DFT results

When IrCoZnGa (F-43m, cubic) is calculated with r²SCAN, the cell length a is 5.875 angstrom, the ρ_calc is 12.65 g cm⁻³ and the mean distance to the closest neighbouring atom is 2.544 angstrom.
When Sn2Si7C (R3m, rhombohedral) (+0.75% biaxial strain in the (0001) plane) is calculated with r²SCAN, the cell length a is 3.895 angstrom, the lattice parameter c is 47.65 angstrom, the ρ_calc is 3.550 g cm⁻³, the mean distance to the closest neighbouring atom is 2.278 angstrom, the d_min(Si–first shell) is 1.899 angstrom and the maximum first-shell bond length around silicon is 2.620 angstrom.
When K2HOCl (P2_1/m, monoclinic) is calculated with r²SCAN, the cell length a is 6.396 angstrom, the length of lattice vector b is 4.205 angstrom, the lattice parameter c is 8.164 angstrom, the ρ_calc is 2.071 g cm⁻³, the mean distance to the closest neighbouring atom is 2.025 angstrom and the conventional unit cell angle β is 107.4 °.
When Nb4VN5 (Amm2, orthorhombic) is calculated with PBEsol, the cell length a is 2.816 angstrom, the length of lattice vector b is 14.48 angstrom, the lattice parameter c is 5.014 angstrom, the ρ_calc is 8.003 g cm⁻³ and the mean distance to the closest neighbouring atom is 2.169 angstrom.
When Hf2AlSi2 (C2/m, monoclinic) is calculated with r²SCAN, the cell length a is 6.767 angstrom, the length of lattice vector b is 7.752 angstrom, the lattice parameter c is 3.839 angstrom, the ρ_calc is 8.812 g cm⁻³, the mean distance to the closest neighbouring atom is 2.555 angstrom and the average distance from Si to its 9 nearest neighbors is 2.668 angstrom.
We ran r²SCAN+D3(BJ) on 1T-TaS2 (+1.2% biaxial strain in the (0001) plane) and found that its cell length a is 3.403 angstrom, its lattice parameter c is 5.894 angstrom, its ρ_calc is 6.884 g cm⁻³, its mean distance to the closest neighbouring atom is 2.472 angstrom, its d_min(S–first shell) is 2.472 angstrom and its maximum first-shell bond length around sulfur is 2.472 angstrom. Measurements on unstrained TaS2 (1T, P-3m1) find a = 3.36, c = 5.9 Å (298 K, powder X-ray diffraction). Measurements on unstrained TaS2 (1s, P-3m1) find a density of 7.16 g/cm³ (x-ray).
When InGa2N3 (P3m1, trigonal) (-1.2% biaxial strain in the (0001) plane) is calculated with r²SCAN, the cell length a is 3.259 angstrom, the lattice parameter c is 8.198 angstrom, the ρ_calc is 6.525 g cm⁻³, the mean distance to the closest neighbouring atom is 1.965 angstrom, the d_min(Ga–first shell) is 1.917 angstrom and the maximum first-shell bond length around gallium is 1.986 angstrom.
We ran r²SCAN on Ti2Pd2NiCuZn2 (P-4m2) (remark: doubtful: the k-mesh, or the interpolation on it, may be too coarse) and found that its cell length a is 4.270 angstrom and its lattice parameter c is 6.053 angstrom.
When Ba2GaTaO6 (Fm-3m, cubic) is calculated with r²SCAN, the cell length a is 8.071 angstrom, the ρ_calc is 7.850 g cm⁻³ and the mean distance to the closest neighbouring atom is 2.176 angstrom.
We ran HSE06 on ilmenite NiTiO3 (R-3) (remark: not the ground state) and found that its cell length a is 5.023 angstrom, its lattice parameter c is 13.79 angstrom, its ρ_calc is 5.113 g cm⁻³, its mean distance to the closest neighbouring atom is 1.896 angstrom, its d_min(Ti–first shell) is 1.857 angstrom and its maximum first-shell bond length around titanium is 2.090 angstrom. Measurements on it find a = 5.032, c = 13.792 Å (ilmenite) and a density of 5.08 g/cm³.
When ScZn2 (P-62m, hexagonal) is calculated with r²SCAN, the cell length a is 7.047 angstrom, the lattice parameter c is 3.552 angstrom, the ρ_calc is 5.729 g cm⁻³ and the mean distance to the closest neighbouring atom is 2.654 angstrom.
We ran PBEsol on NaLiTe (P-62m, hexagonal) and found that its cell length a is 7.411 angstrom, its lattice parameter c is 4.542 angstrom, its ρ_calc is 3.633 g cm⁻³ and its mean distance to the closest neighbouring atom is 2.948 angstrom.
When GaAl3N3As (Cm, monoclinic) (at 8 GPa) is calculated with r²SCAN, the cell length a is 12.08 angstrom, the length of lattice vector b is 3.284 angstrom, the lattice parameter c is 5.690 angstrom, the ρ_calc is 4.397 g cm⁻³, the mean distance to the closest neighbouring atom is 1.947 angstrom and the d_min(N–first shell) is 1.872 angstrom.
We ran HSE06 on BaSr2S3 (P-3m1) and found that its cell length a is 4.352 angstrom, its lattice parameter c is 10.69 angstrom, its ρ_calc is 3.871 g cm⁻³, its mean distance to the closest neighbouring atom is 3.062 angstrom and its average distance from Ba to its 6 nearest neighbors is 3.157 angstrom.
We ran r²SCAN on LaAsO3 (R3m) and found that its cell length a is 6.464 angstrom, its ρ_calc is 4.340 g cm⁻³ and its mean distance to the closest neighbouring atom is 1.901 angstrom.
We ran HSE06 on Zn2Cd3SSe4 (Imm2, orthorhombic) (+0.75% biaxial strain in the (001) plane) and found that its cell length a is 4.200 angstrom, its length of lattice vector b is 21.12 angstrom, its lattice parameter c is 5.857 angstrom, its ρ_calc is 5.217 g cm⁻³, its mean distance to the closest neighbouring atom is 2.504 angstrom and its d_min(Zn–first shell) is 2.472 angstrom.
When Si4CGe3 (Amm2, orthorhombic) is calculated with r²SCAN, the cell length a is 3.745 angstrom, the length of lattice vector b is 7.441 angstrom, the lattice parameter c is 10.59 angstrom, the ρ_calc is 3.851 g cm⁻³ and the mean distance to the closest neighbouring atom is 2.164 angstrom.
We ran PBEsol on PtNi2Al (I-4m2, tetragonal) and found that its cell length a is 3.721 angstrom, its lattice parameter c is 7.079 angstrom, its ρ_calc is 11.50 g cm⁻³ and its mean distance to the closest neighbouring atom is 2.568 angstrom.
We ran HSE06 on TaPtAl (F-43m, cubic) and found that its cell length a is 6.023 angstrom, its ρ_calc is 12.25 g cm⁻³, its mean distance to the closest neighbouring atom is 2.608 angstrom and its average distance from Ta to its 4 nearest neighbors is 2.608 angstrom.
When Zr2Ni2GaSb (I-42d, tetragonal) is calculated with HSE06, the cell length a is 5.987 angstrom, the lattice parameter c is 11.96 angstrom, the ρ_calc is 7.612 g cm⁻³, the mean distance to the closest neighbouring atom is 2.561 angstrom and the average distance from Ga to its 10 nearest neighbors is 2.816 angstrom.
When BaB2SiS6 (P1, triclinic) is calculated with r²SCAN, the cell length a is 5.795 angstrom, the length of lattice vector b is 5.922 angstrom, the lattice parameter c is 5.997 angstrom, the ρ_calc is 3.255 g cm⁻³ and the mean distance to the closest neighbouring atom is 2.089 angstrom.
We ran r²SCAN on BaSrAl4S4Se4 (C222, orthorhombic) and found that its cell length a is 6.090 angstrom, its length of lattice vector b is 11.00 angstrom, its lattice parameter c is 11.10 angstrom, its ρ_calc is 3.470 g cm⁻³, its mean distance to the closest neighbouring atom is 2.439 angstrom and its d_min(Ba–first shell) is 3.309 angstrom.
When Mo2RuNi (I4/mmm) is calculated with r²SCAN, the cell length a is 3.802 angstrom, the lattice parameter c is 7.599 angstrom, the ρ_calc is 10.63 g cm⁻³ and the mean distance to the closest neighbouring atom is 2.688 angstrom.
When Hg4CdSe2Te3 (Imm2, orthorhombic) (-1% biaxial strain in the (010) plane) is calculated with r²SCAN, the cell length a is 4.508 angstrom, the length of lattice vector b is 4.600 angstrom, the lattice parameter c is 31.43 angstrom, the ρ_calc is 7.416 g cm⁻³, the mean distance to the closest neighbouring atom is 2.751 angstrom and the d_min(Hg–first shell) is 2.684 angstrom.
When CaMg2N2 (P-3m1, trigonal) (-2.25% uniaxial strain along [0001]) is calculated with r²SCAN, the cell length a is 3.546 angstrom, the lattice parameter c is 5.922 angstrom, the ρ_calc is 3.006 g cm⁻³, the mean distance to the closest neighbouring atom is 2.214 angstrom, the d_min(N–first shell) is 2.120 angstrom and the maximum first-shell bond length around nitrogen is 2.207 angstrom. As measured, unstrained CaMg2N2 (P-3m1) has a = 3.54, c = 6.091 Å.
When NbMo (Cmmm) is calculated with r²SCAN, the cell length a is 3.217 angstrom, the length of lattice vector b is 4.607 angstrom, the lattice parameter c is 4.497 angstrom, the ρ_calc is 9.411 g cm⁻³ and the mean distance to the closest neighbouring atom is 2.765 angstrom.
When β-ZrMo2O8 (-1% uniaxial strain along [100]) is calculated with r²SCAN, the cell length a is 11.37 angstrom, the length of lattice vector b is 7.983 angstrom, the lattice parameter c is 7.479 angstrom, the ρ_calc is 4.747 g cm⁻³, the mean distance to the closest neighbouring atom is 1.827 angstrom and the d_min(Mo–first shell) is 1.680 angstrom. In the lab, ZrMo2O8 (C2/c) shows a = 11.424, b = 7.93, c = 7.461 Å (single crystal, 293 K, single-crystal X-ray diffraction, on the paper's own axes). In the lab, unstrained ZrMo2O8 (monoclinic, C2/c) shows a density of 4.771 g/cm³ (powder, X-ray density, X-ray diffraction).
We ran r²SCAN on LaTaO4 (Cmc2_1, orthorhombic) (-1% uniaxial strain along [010]) and found that its cell length a is 3.954 angstrom, its length of lattice vector b is 14.57 angstrom, its lattice parameter c is 5.670 angstrom, its ρ_calc is 7.809 g cm⁻³, its mean distance to the closest neighbouring atom is 2.017 angstrom and its d_min(La–first shell) is 2.382 angstrom. Experiment gives LaTaO4 (Cmc21) a = 3.931, b = 14.793, c = 5.618 Å (diffraction, on the paper's own axes).
We ran r²SCAN on Sr2Ir2AlSi (P4mm) and found that its cell length a is 4.257 angstrom, its lattice parameter c is 7.858 angstrom, its ρ_calc is 7.169 g cm⁻³, its mean distance to the closest neighbouring atom is 2.692 angstrom and its average distance from Al to its 4 nearest neighbors is 2.486 angstrom.
We ran r²SCAN on Ta2Nb2AsN3 (Pmm2, orthorhombic) and found that its cell length a is 2.984 angstrom, its length of lattice vector b is 3.032 angstrom, its lattice parameter c is 10.97 angstrom, its ρ_calc is 11.12 g cm⁻³, its mean distance to the closest neighbouring atom is 2.300 angstrom and its d_min(N–first shell) is 2.268 angstrom.
We ran r²SCAN on Sn3Si7 (I-4m2, tetragonal) and found that its cell length a is 4.061 angstrom, its lattice parameter c is 29.13 angstrom, its ρ_calc is 3.822 g cm⁻³, its mean distance to the closest neighbouring atom is 2.470 angstrom, its d_min(Si–first shell) is 2.404 angstrom and its maximum first-shell bond length around silicon is 2.561 angstrom.
We ran HSE06 on α-WSnO4 and found that its cell length a is 5.654 angstrom, its length of lattice vector b is 11.71 angstrom, its lattice parameter c is 5.030 angstrom, its ρ_calc is 7.313 g cm⁻³, its mean distance to the closest neighbouring atom is 1.881 angstrom and its d_min(Sn–first shell) is 2.184 angstrom. When it is measured, a = 5.627, b = 11.649, c = 4.997 Å (diffraction, on the paper's own axes).